Q: What does mBEEF give for Ba1 In2 (Imma, orthorhombic) (+1.5% (001) biaxial strain)?
A: The V/N is 33.3 Å3/atom.

Task: estimate the r2SCAN0 result for As3 Be4 Rb1 (P4/mmm, tetragonal) (using the KBe4As3 cell parameters).
Answer: computed electronic band gap 1.97 eV

Task: estimate the PBEsol result for Al1 Ca1 Ga3 (I4mm, tetragonal).
Answer: density of electronic states g(E) within roughly 0.2 eV on either side of the Fermi level 0.202 states/eV per atom, direction-averaged Drude plasma frequency 4.718 eV, intraband plasma energy for polarisation parallel to the basal plane 5.436 eV, intraband plasma energy for polarisation parallel to the c axis 2.773 eV, direction-averaged resistivity scaling figure of merit (ρ_0λ) 22.59 10⁻¹⁶ Ω m² and (ρλ)_ab 17.52 10⁻¹⁶ Ω m²

Task: estimate the PET-OMat-S (machine-learned potential) result for ZrHfNbN3 (P3m1) (-2.25% biaxial strain in the (0001) plane, other dimensions held) (remark: without LO-TO splitting).
Answer: highest phonon wavenumber at q = 0 (without LO–TO splitting) 560 1/cm

When SiC (F-43m) is measured, the longitudinal speed of sound is 11.2 km/s (cubic) and the Debye temperature is 1200 K (3C, 300 K). When SiC (P63mc) is measured, the transverse speed of sound is 7.62 km/s (ceramic, pressureless sintered Regular Hexoloy, residual porosity, density 3.152 g/cm3, ultrasonic).
Task: estimate the r²SCAN result for 3C-SiC (F-43m).
Answer: speed of sound (longitudinal, polycrystalline) 12.45 km s⁻¹, shear sound speed (polycrystalline) 7.963 km s⁻¹ and θ_D from elastic constants 1196 K

Task: estimate the HSE12 result for Al1 Hf2 O1 (P63/mmc, hexagonal) (using the Ti2AlO cell parameters).
Answer: density of electronic states g(E) within roughly 0.2 eV on either side of the Fermi level 0.251 states/eV per atom

Task: estimate the PBEsol result for Y2AlSi2 (Immm) (+1% biaxial strain in the (001) plane).
Answer: minimum optical phonon frequency ω_min at the Γ point (imaginary modes negative) 138.4 1/cm

In the lab, unstrained P1 Si1 (Cmc21) shows a highest zone-centre phonon of 554 cm⁻¹ (polarised Raman).
Q: What does rev-vdW-DF2 give for P1 Si1 (P-3m1, trigonal) (-0.5% (0001) biaxial strain) (remark: without LO-TO splitting)?
A: The highest phonon wavenumber at q = 0 (without LO–TO splitting) is 547 1/cm.

Q: What does r2SCAN+SOC give for Ag1 Cu1 La1 (P4/nmm, tetragonal)?
A: The heat of formation is -0.13 eV atom⁻¹.

Task: estimate the MACE-MPA-0 (machine-learned potential) result for Ag1 Au2 Cu9 (P-3m1, trigonal) (remark: without LO-TO splitting).
Answer: highest phonon wavenumber at q = 0 (without LO–TO splitting) 208 1/cm

Task: estimate the r²SCAN result for Co2 Mn1 Ta2 V1 (C2/m, monoclinic) (remark: doubtful).
Answer: V/N 13.4 Å3/atom

Experiment gives In1 Na1 S2 (R-3m) a band gap of 2.3 eV.
Q: What does AM05 give for In1 Na1 S2 (R3m, rhombohedral)?
A: The computed electronic band gap is 1.82 eV.

Task: estimate the HSE06 result for B1 Ru1 (P-6m2, hexagonal) (+2% (10-10) biaxial strain).
Answer: minimum optical phonon frequency ω_min at the Γ point (imaginary modes negative) 505.6 1/cm

Task: estimate the PBEsol+DMFT result for Mn1 Pd2 Pt1 (P4/mmm, tetragonal).
Answer: maximum long-time d-shell magnetic moment in the paramagnetic phase 4.036 μ_B and largest instantaneous d-shell magnetic moment 4.128 μ_B

Task: estimate the r²SCAN result for Ag1 Au1 Ca1 La1 (F-43m, cubic) (using the SrCaAuAg cell parameters).
Answer: electron-phonon resistivity at 300 K 28.0 μΩ·cm

Task: estimate the r2SCAN+rVV10 result for Al1 Ga1 N2 Y6 (Fm-3m, cubic).
Answer: computed electronic band gap 0.00 eV

Task: estimate the r²SCAN result for N2 Se1 Sn1 V4 (P-6m2, hexagonal) (remark: doubtful).
Answer: V/N 13.2 Å3/atom

Task: estimate the PET-OMat-S (machine-learned potential) result for half-Heusler TiIrAs (F-43m, cubic).
Answer: speed of sound (longitudinal, polycrystalline) 4.761 km s⁻¹, shear sound speed (polycrystalline) 2.218 km s⁻¹ and θ_D from elastic constants 286.0 K

Q: What does DD-RSH-CAM give for InTaO4 (Cmmm)?
A: The computed minimum direct band gap is 5.041 eV.

Experimentally, Au1 In2 (Fm-3m) has a resistivity of 8 μΩ cm (295 K, quoted from Jan et al.).
Q: What does r²SCAN give for Au1 In2 (P4/mmm, tetragonal) (remark: doubtful)?
A: The 300 K lattice-scattering resistivity in the basal plane is 19.49 μΩ·cm.

Task: estimate the PBEsol result for As7 B1 Ga5 In1 (R3m, rhombohedral).
Answer: V/N 22.1 Å3/atom

Q: What does r²SCAN give for Mo1 Sc3 (Immm, orthorhombic)?
A: The minimum optical phonon frequency ω_min at the Γ point (imaginary modes negative) is -65.49 1/cm.

Task: estimate the r²SCAN result for As1 Ga2 In2 Sb3 (Pmm2, orthorhombic) (under biaxial strain of +2% in the (100) plane, other dimensions fixed).
Answer: strain-induced change in total energy 9.025 meV atom⁻¹ and direction-averaged in-plane stress σ_ip (positive for tension) 2.281 GPa

Task: estimate the OFR2 result for InGa3Sb4 (P-4m2).
Answer: V/N 29.6 Å3/atom

Q: What does r2SCAN+D3(BJ) give for Te4As3PI4 (P3m1) (+2.4% uniaxial strain along [1-100]) (remark: without LO-TO splitting)?
A: The highest phonon wavenumber at q = 0 (without LO–TO splitting) is 255 1/cm.

Task: estimate the HSE06 result for Y2HfTi3Ir4 (C222) (+1.6% uniaxial strain along [100]).
Answer: density of electronic states g(E) within roughly 0.2 eV on either side of the Fermi level 0.730 states/eV per atom, strain-induced change in total energy 2.347 meV atom⁻¹ and tension-positive uniaxial stress 2.334 GPa

Task: estimate the LDA result for RuCuBi2O6 (R3) (at 2 GPa) (remark: not the ground state; doubtful).
Answer: V/N 11.7 Å3/atom

Q: What does r²SCAN give for Ba1 Ge1 H1 In1 (P3m1, trigonal)?
A: The heat of formation is -0.57 eV atom⁻¹.

Task: estimate the r²SCAN result for C3 Si2 Zr1 (Pmm2, orthorhombic).
Answer: computed minimum direct band gap 0.950 eV

Task: estimate the HSE06 result for Pb1 Si1 Sn2 (C2/m, monoclinic).
Answer: density of electronic states g(E) within roughly 0.4 eV on either side of the Fermi level 0.131 states/eV per atom

Q: What does r²SCAN give for Mg2 O4 Pd1 (Cmmm, orthorhombic) (remark: without LO-TO splitting)?
A: The highest phonon wavenumber at q = 0 (without LO–TO splitting) is 608 1/cm.

Q: What does SevenNet-0 (machine-learned potential) give for Hf1 Se4 Sn1 (P2/m, monoclinic) (remark: doubtful: it includes the strain energy of another functional's geometry)?
A: The heat of formation is -0.85 eV atom⁻¹.